Crystal, Space group, System, Functional, Remark, Calculated VBM–CBM gap [eV], observed
B4 magnesium oxide, -, -, HSE06@PBE, -, 4.99, "MgO (rock-salt, Fm-3m): band gap = 8.0 eV (approximate value)"
As2Sb2SeTe5, Pm, +0.5% biaxial strain in the (001) plane, GW (G0W0 from PBE), "doubtful: the k-points may have missed a band edge, or a crossing of bands", 0.27, -
F14GeSiTl6, No. 65, -, HSE06@PBE, -, 4.66, -
Al6InO12Y, No. 1, -, HSE03, -, 4.90, -
K2NbO6Ta, No. 123, -, PBE0@PBE, -, 4.20, KTa0.5Nb0.5O3 (alloy): band gap = 3.6 eV
Mn3SSe2, No. 12, +4.5% biaxial strain parallel to (010), HSE, -, 2.01, -
Ir2Pb2Tl, No. 164, +1.2% [0001] uniaxial strain, GGA-PBE, -, 0.00, -
silica (SiO2), No. 180, -, TPSS, -, 6.21, "SiO2 (α-quartz, P3121): band gap = 8.9 eV"
CNTiV, No. 160, +1% [1-100] uniaxial strain, GGA-PBEsol, -, 0.00, -
gallium vanadate (GaVO4), No. 113, -, GW (G0W0 from PBEsol), -, 1.94, -
zinc-blende ZnS, F-43m, -, HSE, -, 3.32, band gap = 3.66 eV (β)
Ag2Al8PtRu, No. 5, -, GGA-PBEsol, -, 0.00, -
Ce2YO3, P-3m1, -, GGA-PBE, -, 0.00, -
zirconium disulfide (ZrS2), No. 14, -, HSE, -, 1.50, "ZrS2 (1T, P-3m1): band gap = 1.68 eV"
ordered Mg0.5Zn0.5Te, No. 123, -, optB88-vdW, -, 0.00, -
ordered Al0.5Ga0.5N, No. 156, at the lattice parameters of AlInN2, HSE, -, 2.64, -
Al8P2As3Sb3, P3m1, +2.4% uniaxial strain along [0001], r²SCAN, -, 0.65, -
beta-tin selenide, -, -, GW (G0W0 from PBE), doubtful, 0.32, SnSe (Pnma): band gap = 0.9 eV (approximate)
Ga3PAs2, Imm2, -, HSE06@PBE, -, 1.72, -
Hf2ZrS4Se2, -, "sheet, +1.6% uniaxial strain along a shortest lattice vector", HSE06@PBE, -, 1.99, -
triniobium octachloride (Nb3Cl8), -, freestanding sheet, GGA-PBE, -, 0.00, -
rhombohedral cesium germanium iodide, -, -, GGA-PBEsol, -, 0.38, "band gap = 1.51 eV (20 K, band-edge photoluminescence peak)"
monoclinic Cu2GeS3, Cc, -, LDA, -, 0.20, "band gap = 1.65 eV (powder, 295 K, quantum-efficiency edge)"
ordered MgSe0.25Te0.75, No. 156, -, SCAN, -, 2.58, -